MgCd2Zn3O6 (C2, monoclinic), Sb atom occupying a Cd lattice site (Sb_{Cd}), doped with 12.5% antimony by PBE -> a-axis lattice constant 10.68 Å, lattice parameter b 4.801 Å, unit cell dimension c 6.806 Å, ⟨d⟩ from the doped site to its 4 NNs 2.142 Å, atomic volume change ΔΩ/Ω0 0.956 %
Pt3SSe3Te2 (P3m1, trigonal) by PBE+D3(BJ) -> a-axis lattice constant 3.846 Å, unit cell dimension c 14.59 Å
Cu2O (Pn-3m) by PBE -> a-axis lattice constant 4.294 Å, crystallographic density Dx 6.002 g cm⁻³, mean nearest-neighbour distance 1.859 Å, closest atom–atom distance 1.859 Å [measured: a = 4.27 Å (cuprite, 299 K), density = 6.15 g/cm³ (cuprite)]
MoHfS4 (P-6m2) by PBE+D3(BJ) -> a-axis lattice constant 3.324 Å, unit cell dimension c 12.02 Å
layered LiNbO2, N atom occupying an O lattice site (N_{O}), 1/16 substitution by r²SCAN -> a-axis lattice constant 2.917 Å, unit cell dimension c 10.38 Å, ⟨d⟩ from the doped site to its 6 NNs 2.097 Å, atomic volume change ΔΩ/Ω0 0.744 %
Sb2Se2Te, 2D form by PBE -> a-axis lattice constant 4.147 Å, z_max − z_min of the atomic positions 7.178 Å
InP (Imm2, orthorhombic), Sn atom occupying a P lattice site (Sn_{P}), 1-in-16 doping, with -1.2% equibiaxial strain parallel to (110) by PBE -> a-axis lattice constant 4.155 Å, lattice parameter b 4.311 Å, unit cell dimension c 5.876 Å, ⟨d⟩ from the doped site to its 4 NNs 2.739 Å, atomic volume change ΔΩ/Ω0 1.343 %
CrBO3 (R-3c, rhombohedral) by PBEsol -> a-axis lattice constant 4.568 Å, unit cell dimension c 14.17 Å [measured: a = 4.573, c = 14.23 Å (diffraction)]
InGa2N3 (Cm, monoclinic) by PBEsol -> a-axis lattice constant 17.10 Å, lattice parameter b 3.284 Å, unit cell dimension c 5.725 Å
TiMo2TaS8 (Pmm2, orthorhombic), P atom occupying a S lattice site (P_{S}) (next to 1 Mo and 2 Ti), 1/32 substitution by r²SCAN+D3(BJ) -> a-axis lattice constant 3.262 Å, lattice parameter b 12.10 Å, unit cell dimension c 5.688 Å, ⟨d⟩ from the doped site to its 3 NNs 2.320 Å, atomic volume change ΔΩ/Ω0 0.819 %
BeTeO4 (I-4, tetragonal) by r²SCAN -> a-axis lattice constant 4.911 Å, unit cell dimension c 7.362 Å
GeSi2N4 (I-42d), Se substituting for N, 1 in 16 by PBE -> a-axis lattice constant 6.688 Å, unit cell dimension c 6.899 Å, ⟨d⟩ from the doped site to its 3 NNs 2.307 Å, atomic volume change ΔΩ/Ω0 6.360 %
A15 Ti3Ir (Pm-3n, cubic), Co atom occupying an Ir lattice site (Co_{Ir}), 1/8 substitution by PBEsol -> a-axis lattice constant 4.939 Å, ⟨d⟩ from the doped site to its 12 NNs 2.736 Å, atomic volume change ΔΩ/Ω0 -0.707 %
YSc4N5 (R-3m, rhombohedral), C atom occupying a N lattice site (C_{N}) (site 2 of 3), 1/15 substitution by PBE -> a-axis lattice constant 3.259 Å, unit cell dimension c 39.81 Å, ⟨d⟩ from the doped site to its 6 NNs 2.304 Å, atomic volume change ΔΩ/Ω0 0.776 %
YSc2N3 (P-3m1, trigonal) by PBEsol -> a-axis lattice constant 3.253 Å, unit cell dimension c 7.967 Å, crystallographic density Dx 5.023 g cm⁻³, mean nearest-neighbour distance 2.285 Å, closest atom–atom distance 2.267 Å
Hf3Se5S, 2D form by r²SCAN -> a-axis lattice constant 6.485 Å, z_max − z_min of the atomic positions 3.122 Å